Task: estimate the r2SCANh result for ZnAlAsS (Pmn21).
Answer: computed bandgap energy 2.71 eV

In experiments on Mg3N2 (Ia-3), the band gap is 2.8 eV (anti-bixbyite).
Q: What does HSE06+D3 give for Mg3N2 (magnesium nitride) (Ia-3)?
A: The computed bandgap energy is 3.00 eV.

Q: What does r2SCAN give for Ho3Cu3Sb4 (I-43d)?
A: The formation energy per atom is -0.82 eV per atom.

Q: What does r2SCAN give for TiOBr (Pmmn)?
A: The minimum principal-axis plasma energy ħω_p,min is 0.24 eV, the median-to-maximum ratio of the plasma frequencies along the three principal axes is 0.47, the flat-surface solar absorptance is 61 %, the visible light transmittance of a film 10 nm thick is 76 %, the Q_LSP (−ε′/ε″) at 633 nm is 0.00 and the optical reflectivity at a wavelength of 633 nm is 48 %.

Task: estimate the r2SCAN+U result for Mn5(AsO4)3Cl (P63/m).
Answer: density 4.56 g/cm^3 and decomposition energy ΔE_d (compound minus competing phases) 3 meV/atom

Q: What does G0W0@r2SCAN, with spin-orbit coupling where it matters, averaged at 300 K, over all directions give for Sr2CdSbP (Cmc21)?
A: The average effective mass of holes in one-shot GW is 0.536 m_e.

Task: estimate the r2SCAN result for La2SeS2 (P-3m1).
Answer: V/N 28.2 Å3/atom

Task: estimate the HSE06 with spin-orbit coupling where it matters, at 300 K result for chalcopyrite silver gallium diselenide.
Answer: electron density-of-states effective mass (HSE06) 0.12 m_e

Q: What does r2SCAN give for YIn3N4 (Cm)?
A: The formation energy per atom is -0.48 eV per atom.

Task: estimate the r2SCAN result for CoSb2O6 (P-31m).
Answer: density 6.36 g/cm^3, decomposition energy ΔE_d (compound minus competing phases) 92 meV/atom and cohesive energy (E_coh) 4.41 eV per atom

Task: estimate the derived from AMSET without the carriers' screening of phonons (r2SCAN's bands fitted to HSE06's, with spin-orbit coupling), and from the phonons' Boltzmann equation (r2SCAN+rVV10) result for AgCd2AlSe2S2 (Cm).
Answer: ZT_max (n-type, T = 600 K, κ_ph scaled from 300 K) 0.369

Task: estimate the r2SCAN result for CaTh4As5 (Immm).
Answer: net spin moment 0.00 μ_B/atom

Q: What does HSE06 give for Ba4Zr3TiO12 (P4/mmm) (carriers: holes)?
A: The hole mass m_h along the lowest-mass direction with the HSE06 hybrid functional is 2.49 m_e, the largest principal hole effective mass (HSE06) is 4.04 m_e, the assured m*_DOS,h (HSE06) is 4.75 m_e, the valence band complexity factor N_v*K* from HSE06 is 4.4, the assured hole complexity factor calculated with the HSE06 hybrid functional is 3.2 and the smallest HSE06-calculated vertical energy distance from the hole band to the next band near the VB edge is 0.00 eV.

Q: What does r2SCAN+rVV10 give for Te2SO7 (Pmn21)?
A: The formation energy per atom is -1.27 eV per atom.

Task: estimate the r2SCAN result for AuTl8 (100) (I4/mmm).
Answer: workfunction 3.55 eV

Q: What does r2SCAN give for CoRu3 (Cmmm)?
A: The V/N is 12.9 Å3/atom.

Task: estimate the DD-r2SCANH with spin-orbit coupling result for CsCu3TiSe4 (P21/m).
Answer: E_g^dir − E_g (DD-r2SCANH) 0.25 eV

Measurements on Ca2CuZn2P3 (P63/mmc) find a volume of 19.04 Å³/atom (diffraction).
Task: estimate the r2SCAN+rVV10 result for Ca2CuZn2P3 (P63/mmc).
Answer: V/N 18.5 Å3/atom

Q: What does r2SCAN give for EuF2 (Fm-3m) (remark: without scattering by electrons or spins)?
A: The κ_lat along the a axis at 300 K from the phonon Boltzmann equation in r2SCAN is 6.11 W/(m K), the phonon thermal conductivity along b at 300 K from r²SCAN Boltzmann transport calculations is 6.11 W/(m K), the phonon thermal conductivity along the c axis at 300 K from r2SCAN Boltzmann transport calculations is 6.11 W/(m K), the directionally averaged lattice thermal conductivity κ_l at 300 K for a monoisotopic composition (Peierls–Boltzmann equation, r2SCAN) is 6.11 W/(m K) and the largest eigenvalue of κ_lat (r2SCAN, phonon BTE, T = 300 K) is 6.11 W/(m K).

Q: What does r2SCAN give for Mn6FeCo (P4/mmm)?
A: The G-modulus is 78 GPa and the modulus of elasticity is 191 GPa.

Task: estimate the r2SCAN+rVV10 result for ZnZrNb2O8 (P2).
Answer: bulk modulus 167 GPa

Task: estimate the r2SCAN+rVV10 result for La3HgO (Pm-3m).
Answer: formation energy per atom -1.52 eV per atom

Q: What does r2SCAN give for Rb3AuSi4 (Pmmn)?
A: The G-modulus is 12 GPa and the modulus of elasticity is 30 GPa.

Q: What does r2SCAN give for HgAl4As4S (R3m)?
A: The bulk modulus is 72 GPa.

Q: What does DD-r2SCANH with spin-orbit coupling give for Bi2SiO5 (bismuth metasilicate) (Cmc21)?
A: The computed bandgap energy is 4.57 eV.

Q: What does r2SCAN give for the (10-10) surface of Na2Se2 (P63/mmc)?
A: The surface energy is 0.30 J/m^2.

Task: estimate the rev-vdW-DF2 result for AgCuAl2S4 (I-42m).
Answer: net spin moment 0.00 μ_B/atom

Q: What does r2SCAN+U with independent particles and HSE06's gap give for pseudobrookite cobalt dititanate (gap: HSE06, wavelength: 589, thickness: 500)?
A: The spread of the absorption onset energy E_onset between polarisations is 0.07 eV, the α(589 nm) is 0.00 per μm, the photovoltaic efficiency limit for an absorber thickness of 500 nm is 1.1 %, the ion-clamped dielectric constant within the independent-particle approximation (IPA) is 4.88 and the ν_d is 18.0.

Task: estimate the Meep, on r2SCAN result for ZrWMo (Imma).
Answer: dense-line contrast of the mask 91.0 % and mask ΔBF between two pitches 10.6 nm

Task: estimate the r2SCAN result for TiTaAl6 (001) (P4/mmm).
Answer: surface energy 2.12 J/m^2

Q: What does r2SCAN give for L12 Zr3In (211)?
A: The surface energy is 1.83 J/m^2.

Q: What does r2SCAN give for K2Mg2Si2O7 (P-31m)?
A: The density is 3.33 g/cm^3, the decomposition energy ΔE_d (compound minus competing phases) is 12 meV/atom and the cohesive energy (E_coh) is 5.46 eV per atom.